When orthorhombic PdBaS$_{2}$ (space group No. 63) is calculated with HSE06 hybrid DFT, the calculated min. direct gap is 1.31 eV and the calculated E$_{g}$ (with SOC) is 1.31 eV.
When tetragonal ZnBaPF (space group No. 129) is calculated with HSE06 hybrid DFT, the calculated min. direct gap is 1.22 eV.
We ran HSE06 hybrid DFT on monoclinic ThTl$_{2}$Te$_{3}$ (space group No. 12) and found that its calculated min. direct gap is 2.18 eV.
When AgGa3As2Se2 (space group P-4m2) is calculated with HSE06 hybrid DFT, the calculated min. direct gap is 0.94 eV.
We ran HSE06 hybrid DFT on triclinic WNa$_{4}$O$_{5}$ (space group No. 2) and found that its calculated min. direct gap is 5.06 eV.
Experimentally, SnZnP2 (I-42d) has a band gap of 1.66 eV (chalcopyrite, at Γ). We ran r2SCAN+rVV10 on ordered chalcopyrite SnZnP$_{2}$ and found that its calculated min. direct gap is 1.28 eV.
When hexagonal ScBa$_{3}$B$_{9}$O$_{18}$ (space group No. 176) is calculated with HSE06 hybrid DFT, the calculated min. direct gap is 7.49 eV.
Experimentally, BeGeN2 (Pmc21) has a band gap of 4.9 eV (powder, diffuse reflectance). We ran HSE06 hybrid DFT on orthorhombic BeGeN$_{2}$ (space group No. 33) and found that its calculated min. direct gap is 5.03 eV and its calculated E$_{g}$ (with SOC) is 5.03 eV.
When rhombohedral TaFeMn$_{2}$O$_{6}$ (space group No. 146) is calculated with r2SCAN+U, the calculated min. direct gap is 2.07 eV.
When orthorhombic Ti$_{2}$MnO$_{5}$ (space group No. 63) is calculated with HSE06 hybrid DFT, the calculated min. direct gap is 2.97 eV, the ρ is 4.09 g cm⁻³ and the decomposition energy ΔE$_{d}$ (compound minus competing phases) is 9 meV/atom.
In the lab, Mg3BN3 (P63/mmc) shows a density of 2.39 g/cm³ (hexagonal, Mg3BN3(I), low-pressure phase). We ran r2SCANh on Mg3BN3 (space group P63/mmc) and found that its calculated min. direct gap is 2.51 eV, its ρ is 2.42 g cm⁻³ and its decomposition energy ΔE$_{d}$ (compound minus competing phases) is 19 meV/atom.
We ran HSE06 hybrid DFT on monoclinic Zn$_{3}$SeS$_{2}$ (space group No. 9) and found that its calculated min. direct gap is 2.99 eV.
We ran HSE06 hybrid DFT on rhombohedral FeCuO$_{3}$ (space group No. 148) and found that its calculated min. direct gap is 1.88 eV, its ρ is 5.74 g cm⁻³ and its decomposition energy ΔE$_{d}$ (compound minus competing phases) is 155 meV/atom.
When Mo3Zn2O8 (P63mc) is measured, the smallest direct gap is 1.9 eV (single crystal, photoelectrochemical photocurrent spectrum). When hexagonal Mo$_{3}$Zn$_{2}$O$_{8}$ (space group No. 186) is calculated with HSE06 hybrid DFT, the calculated min. direct gap is 3.00 eV and the ρ is 6.38 g cm⁻³.
We ran r2SCAN+U on orthorhombic YPrO$_{3}$ (space group No. 62) (remark: 4f levels left out) and found that its calculated min. direct gap is 5.37 eV.
When orthorhombic CaB$_{2}$C$_{6}$ (space group No. 38) is calculated with HSE06 hybrid DFT, the calculated min. direct gap is 0.94 eV.